revPBE predicts that an atomically thin sheet of InSe has an ionization energy of 5.86 eV.
PBEsol gives Sr4Bi3 (space group No. 220) a lattice constant a of 10.04 Å. In experiments on it, a = 10.101 Å (single crystal, single-crystal X-ray diffraction).
r2SCAN predicts that Hf2TiVN4 (space group No. 10) has a density of states within about 0.4 eV of the Fermi level of 0.289 states/eV per atom and a largest spin moment on one atom of 1.647 μB.
MACE-MPA-0 (machine-learned potential) predicts that SnGeCSi5 (space group No. 8) (remark: doubtful: it relaxed to a cell whose proportions differ from the given one's by over 8%) has a volume of 19.2 Å³/atom.
PBEsol predicts that Hf3Nb2C2N3 (space group No. 44) has a volume of 11.3 Å³/atom.
PBE+D3(BJ) gives an atomically thin sheet of rhombohedral Bi2Se3 (3L) an ionization energy of 5.50 eV.
WC predicts that neutral interstitial Ti (Ti_i) in TiMoC (space group No. 156) (periodic cell with 27 atoms) has a density of states within about 0.4 eV of the Fermi level of 0.523 states/eV per atom.
PBEsol predicts that an AlB2-type YB2(11-20) slab (space group No. 191) (6.5 Å thin film) has a work function of 2.84 eV.